First-principles data

Compound & Space group & System & Theory & Remark & Result & expt. \\
\hline
ScSbNi2O6 & R3 & -1% biaxial strain in the (11-20) plane & EV93 & not the ground state & net magnetic moment 0.40 μB/atom & - \\
Ca$_4$SeTe$_3$ & Cmmm & - & MS2 & doubtful: it includes the strain energy of another functional's geometry & formation energy -1.82 eV/atom & - \\
Zn$_2$CaSrCl$_8$ & I-4 & - & hybrid DFT (HSE06) & - & highest zone-centre vibration of the computed cell 281.1 cm⁻¹; energy of mixing from SrZnCl4 and CaZnCl4 in the I41/a structure 2.681 meV/atom & - \\
Pd$_2$Si & Immm & - & r2SCAN+D3(BJ) & - & calculated band gap 0.00 eV & Pd2Si (P-62m): band gap 0 eV (a metal, no gap) \\
L12 AlCu$_3$ & Pm-3m & - & DFT-PBEsol & - & volume 12.0 Å³/atom & - \\
PtRh$_3$Mo$_4$ & Fmm2 & - & hybrid DFT (HSE06) & doubtful: it includes the strain energy of another functional's geometry & formation energy -0.28 eV/atom & - \\
B1 LaS & - & - & r2SCAN-L & - & volume 25.3 Å³/atom & volume 25.08 Å³/atom (diffraction) \\
NbWV2Ge2 & P4mm & - & DFT-PBEsol & - & formation energy -0.26 eV/atom & - \\
AlGa$_2$MgLa & I-4m2 & - & DFT-PBEsol & - & phonon-limited resistivity at 300 K 29.9 μΩ cm & - \\
AuVTi$_2$ & P4$_2$/mmc & - & DFT-PBEsol & - & lowest optical phonon at the zone centre (negative if imaginary) 100.1 cm⁻¹ & - \\
GaIn$_2$BSb$_2$P$_2$ & Pmm2 & - & hybrid DFT (HSE06) & - & calculated band gap 0.00 eV & - \\
AlAsO4 & Cmcm & - & DFT-PBEsol & - & bulk modulus 109 GPa & AlAsO4 (low-quartz type, P3121): bulk modulus 36 GPa (single crystal, single-crystal X-ray diffraction in diamond-anvil cell) \\